Within HSE06+D3, VTeI [P21/m] is found to have a cell volume per atom of 29 A^3/atom.
Within DFT (LDA), a V_Ga^{0} center (site 2 of 3) in tetragonal Ga3As2Sb [P-4m2] (relative to the pure elements, supercell of 24 atoms) (remark: doubtful: it includes the strain energy of another functional's geometry) is found to have an E_f of 2.5 eV.
Within r²SCAN+SOC, the (11-20) surface of trigonal MoAlN2 [P3m1] (9.0 Å thick) is found to have a density of electronic states g(E) within roughly 0.2 eV on either side of the Fermi level of 0.294 states/eV per atom.
The (100) surface of tetragonal In5AsSb4 [I-4] (15.2 Å thick) was studied in HISS+SOC, where its electron affinity (EA) equals 3.5 eV.
A V_Sn^{0} center in orthorhombic La5SnGe2 [Fmmm] (relative to the pure elements, supercell of 32 atoms) was studied in DFT-PBEsol, where its E_f equals 3.3 eV.
Within PBEsol+D3(BJ), the (010) surface of monoclinic Li3SbO4 [P2/c] (12.2 Å thick) (remark: doubtful: it includes the strain energy of another functional's geometry) is found to have a surface energy γ of 2.4 J/m2.
Experiment gives bulk Ni3S2 (R32) a band gap of 0 eV (a metal, no gap). The (0001) surface of rhombohedral Ni3S2 [R32] (7.0 Å thick) was studied in DFT (LDA), where its computed band-gap energy equals 0.0 eV.
rhombohedral La3Au3AsP2H3 [R3] was studied in DFT-PBEsol (remark: doubtful: the gap is so narrow that the bands may be inverted), where its electron band mass equals 0.62 m_0.
The (100) surface of orthorhombic Cu3Ge (10.4 Å thick) was studied in WC, where its density of electronic states g(E) within roughly 0.2 eV on either side of the Fermi level equals 0.349 states/eV per atom.
Within DFT (r2SCAN), the (110) surface of PdAuIn2 [Fm-3m] (9.4 Å film) is found to have a surface energy γ of 0.6 J/m2.
Within DFT (r2SCAN), a N_P center (site 1 of 2) in trigonal Ga6P5As [P31m] (substituted fraction x = 1/15) is found to have a substitution energy of 1.2 eV.
tetragonal MgAg2SnTe4 [I-42m] was studied in DFT (r2SCAN), where its lattice parameter a equals 6.433 Å and its c-axis lattice parameter equals 13.02 Å.
A W_Cr center (8-fold site) in tetragonal Mo4Cr3 [I4/mmm] (substituted fraction x = 1/15) was studied in rMS-RPBEl (remark: doubtful: it includes the strain energy of another functional's geometry), where its substitution energy equals -0.1 eV.
Within HSE03, a (110) surface slab of K2NaZnF6 (thickness ≈ 9 Å) is found to have a workfunction of 8.6 eV.
A Pb_Ru center in tetragonal RuAl2 [I4/mmm] (substituted fraction x = 1/16) was studied in DFT (r2SCAN), where its lattice parameter a equals 3.174 Å, its c-axis lattice parameter equals 8.389 Å, its mean dopant–neighbour distance over the 14 closest atoms equals 2.927 Å and its ΔV_atom/V_atom equals 2.697 %.
The (0001) surface of Fe [R-3m] (13.5 Å film) was studied in DFT (LDA), where its density of electronic states g(E) within roughly 0.2 eV on either side of the Fermi level equals 1.414 states/eV per atom.